Calculated properties

Formula, Symmetry, measured, Method, Shear modulus [GPa], Young's modulus [GPa], Poisson ratio, Density [g/cm³], Hydrostatic bulk modulus [GPa], Universal anisotropy index
RbGeBr3 (rubidium germanium tribromide), "R3m, rhombohedral", -, r²SCAN+rVV10, 9.2, 22.8, 0.23, 3.93, 13.7, 1.6
magnesium iridium oxide MgIr2O6, "P321, trigonal", -, DFT-r2SCAN, 115, 296, 0.28, 9.14, 227, 0.85
BaSr2TiO5, Immm, -, DFT-r2SCAN, 61.1, 156, 0.28, 5.37, 116, 0.52
Ba5Sn2P6, Pbam, -, r²SCAN+rVV10, 24.2, 61.1, 0.26, 4.67, 42.8, 0.32
calcium magnesium zinc germanide Ca2MgZn4Ge3, "P-4m2, tetragonal", -, DFT-r2SCAN, 43.7, 107, 0.22, 5.03, 64.4, 0.08
magnesium gold germanide Mg4Au5Ge, "P4/mmm, tetragonal", -, DFT-r2SCAN, 25.2, 69.5, 0.38, 10.9, 94.9, 2.7
Ga2V2O7, C2/c, -, r²SCAN+U, 52.2, 138, 0.32, 4.48, 125, 0.57
C3H4FeO5, "Pc, monoclinic", -, r²SCAN+U+rVV10, 9.2, 24.5, 0.33, 2.27, 23.3, 1.8
Co2OF3, "Imma, orthorhombic", -, r²SCAN+U, 40.0, 109, 0.36, 4.78, 126, 5.6
lanthanum nickel ruthenium germanide La2Ni3RuGe4, "P-4m2, tetragonal", -, DFT-r2SCAN, 66.5, 170, 0.28, 8.09, 127, 0.26
PrPt3B, P4mm, -, DFT-r2SCAN, 65.8, 176, 0.34, 14.8, 183, 0.42
AgPS2, "R-3, rhombohedral", -, DFT-r2SCAN, 13.2, 35.0, 0.33, 3.95, 28.4, 2.0
Rb, Im-3m, "shear modulus = 0.912 GPa (bcc (A2)), Young's modulus = 2.4 GPa, Poisson's ratio = 0.292 (bcc), density = 1.53 g/cm³ (bc cubic, 293 K), bulk modulus = 2.46 GPa (bcc (Rb-I), powder, 300 K, x-ray diffraction)", DFT-r2SCAN, 0.9, 2.5, 0.34, 1.50, 2.6, 4.2
scandium vanadium oxide Sc2V4O9, "P2/c, monoclinic", -, r²SCAN+U, 83.7, 221, 0.32, 4.54, 207, 0.07
lanthanum bismuth selenide LaBiSe3, "P2_1/m, monoclinic", -, r²SCAN+rVV10, 23.0, 60.7, 0.32, 6.64, 54.1, 0.98
La4Sb3As, "Cmmm, orthorhombic", -, r²SCAN+rVV10, 35.7, 89.4, 0.25, 6.18, 60.1, 1.3
La-Ir-Au compound La4Ir2Au, "R-3m, rhombohedral", -, r²SCAN+rVV10, 16.0, 42.1, 0.32, 8.91, 35.1, 1.6
Nb-Mn-Fe compound Nb3MnFe8, "R3m, rhombohedral", -, DFT-r2SCAN, 97.9, 247, 0.26, 8.06, 171, 0.09
Ti-Ta-Mo compound TiTa2Mo, "Immm, orthorhombic", -, DFT-r2SCAN, 73.3, 194, 0.33, 12.3, 186, 0.18
Y-Mg-Pt-Al compound Y3Mg3PtAl2, "P-62m, hexagonal", -, DFT-r2SCAN, 38.5, 97.0, 0.26, 4.74, 67.7, 1.2
Cu2La3B2N3, "I4/mmm, tetragonal", -, DFT-r2SCAN, 68.0, 175, 0.29, 6.90, 137, 0.52
samarium platinum boride SmPt3B, "P4mm, tetragonal", -, DFT-r2SCAN, 65.8, 177, 0.35, 15.4, 191, 0.51
barium calcium zinc germanide BaCaZn2Ge2, "P-3m1, trigonal", -, DFT-r2SCAN, 38.3, 91.7, 0.20, 5.15, 47.9, 0.74
scandium iron gold carbide Sc2FeAuC, "P4/mmm, tetragonal", -, DFT-r2SCAN, 74.2, 187, 0.26, 7.58, 129, 0.58